Simulation summary

Calculations on Ba2SiSe2S2 (P2_1/m) with r2SCAN+U ΔSCF, scaled to measurement yield an estimated energy of Ce³⁺'s lowest 4f-5d absorption of 3.07 eV.
Calculations on Li4Sr3Si2N6 (C2/m) with r2SCAN+U ΔSCF, scaled to measurement yield an estimated energy of Ce³⁺'s lowest 4f-5d absorption of 2.23 eV.
Calculations on Lu(SeO3)F (P21/c) with r2SCAN+U ΔSCF, scaled to measurement yield an estimated energy of Ce³⁺'s lowest 4f-5d absorption of 3.89 eV.
Calculations on Sr4Al6O12Te sodalite with PBEsol ΔSCF, scaled to measurement yield an estimated energy of Ce³⁺'s lowest 4f-5d absorption of 3.79 eV.
Calculations on LiSr4B3N6 (Im-3m) with r2SCAN+U ΔSCF, scaled to measurement yield an estimated energy of Ce³⁺'s lowest 4f-5d absorption of 2.66 eV.
With PBEsol ΔSCF, scaled to measurement, we obtain for RbGdO2 (R-3m) an estimated energy of Ce³⁺'s lowest 4f-5d absorption of 2.37 eV.
Calculations on KNa2GdBr6 (R3) with r2SCAN+U ΔSCF, scaled to measurement yield an estimated energy of Ce³⁺'s lowest 4f-5d absorption of 3.52 eV.
With r2SCAN+U ΔSCF, scaled to measurement, we obtain for KYP2O7 (Cmcm) an estimated energy of Ce³⁺'s lowest 4f-5d absorption of 3.90 eV.
Calculations on Na3GdI6 (C2) with PBEsol ΔSCF, scaled to measurement yield an estimated energy of Ce³⁺'s lowest 4f-5d absorption of 3.33 eV.
Calculations on Na5Gd4Si4O16F (I-4) with r2SCAN+U ΔSCF, scaled to measurement yield an estimated energy of Ce³⁺'s lowest 4f-5d absorption of 3.81 eV.
Calculations on BaGa2Se4 (Cccm) with r2SCAN+U ΔSCF, scaled to measurement yield an estimated energy of Ce³⁺'s lowest 4f-5d absorption of 2.93 eV.
With PBEsol ΔSCF, scaled to measurement, we obtain for Ba(BrO3)2 (Fdd2) an estimated energy of Ce³⁺'s lowest 4f-5d absorption of 3.82 eV.